DFT results

InTl₂LiF₆ (space group Fm3̄m); GGA-PBEsol; calculated E_g^dir: 3.973 eV
SbBN₂ (space group C2/m); HSE; calculated E_g^dir: 1.436 eV
ordered CdSe₀.₅Te₀.₅ (space group P4̄m2); GW (G0W0@PBEsol); calculated E_g^dir: 1.026 eV
ordered In₀.₅Al₀.₅ScO₃ (space group R3), (0001) in-plane biaxial strain of +1.5%; HSE; calculated E_g^dir: 5.197 eV
In4PAs3 (space group Pmm2); SCAN (remark: doubtful: the gap is so narrow that the bands may be crossed or inverted); calculated E_g^dir: 0.101 eV
Zn₆SeTe₅ (space group P3m1), -1% axial strain in the [11̄00] direction; HSE06@PBE; calculated E_g^dir: 1.506 eV
B8 barium oxide, (0001) in-plane biaxial strain of +1%; PBE0+SOC; calculated E_g^dir: 4.548 eV [measured: unstrained BaO (NaCl type, Fm-3m): smallest direct gap 3.98 eV (single crystal, 2 K, direct gap at X point)]
GeSi3C4 (space group P3m1), -1% biaxial strain in the (0001) plane; LDA; calculated E_g^dir: 3.264 eV
SnS₂ (tin disulfide), two-dimensional crystal, biaxially strained in plane by +3%; HSE06@PBE; calculated E_g^dir: 2.561 eV
tetragonal zirconium oxysulfide, -2% axial strain in the [110] direction; LDA; calculated E_g^dir: 0.521 eV
ordered InP₀.₅As₀.₅ (space group I4̄2d), +1.5% strain along the [001] axis, no transverse cell relaxation; HSE; calculated E_g^dir: 0.547 eV
InP (space group R-3m); GGA-PBE; calculated E_g^dir: 0.493 eV [measured: InP (F-43m): band gap 1.29 eV (298 K)]
ordered Al₀.₅InGa₀.₅O₃ (space group R3); vdW-DF-cx; calculated E_g^dir: 1.894 eV
La2FeZrS6 (space group Fm-3m); HSEsol; calculated E_g^dir: 1.365 eV
ordered Sr₀.₇₅Ca₀.₂₅Se (space group Cmmm), (001) in-plane biaxial strain of -2.4%; r2SCANh; calculated E_g^dir: 3.039 eV
GaSe, sheet; HSE06@PBE; calculated E_g^dir: 3.053 eV
CuAu-type Ga₀.₅In₀.₅P, 1.5 GPa; GW (G0W0@LDA); calculated E_g^dir: 1.644 eV [measured: Ga0.5In0.5P (alloy, F-43m) at ambient pressure: band gap 1.9 eV (298 K, direct, random alloy (disordered Ga/In))]
cubic hafnium oxide (space group Fm3̄m); GW (G0W0@PBE); calculated E_g^dir: 5.317 eV [measured: HfO2 (monoclinic, P21/c): smallest direct gap 5.61 eV (powder, 300 K, diffuse reflectance)]
CuPt-ordered GaP₀.₅As₀.₅, (0001) in-plane biaxial strain of +2%; PBE0@PBE; calculated E_g^dir: 2.053 eV [measured: GaP0.5As0.5 (alloy, F-43m): smallest direct gap 2.04 eV (polycrystal, 1e+17 carriers per cm³, 300 K, electroreflectance)]
Y₂MgTe₄ (space group P6̄m2), (0001) in-plane biaxial strain of +1%; GGA-PBE; calculated E_g^dir: 1.152 eV
ordered Hf₀.₂₅Zr₀.₇₅O₂ (space group Pmm2), (100) in-plane biaxial strain of -0.8%; HSE06@PBE; calculated E_g^dir: 6.203 eV
LuInO3 (space group I4/mcm); rSCAN; calculated E_g^dir: 2.111 eV
Mg₂BaP₂ (space group P3̄m1); PBE+D3(BJ); calculated E_g^dir: 1.722 eV
cubic NaGeI₃; HSE06@PBE; calculated E_g^dir: 0.615 eV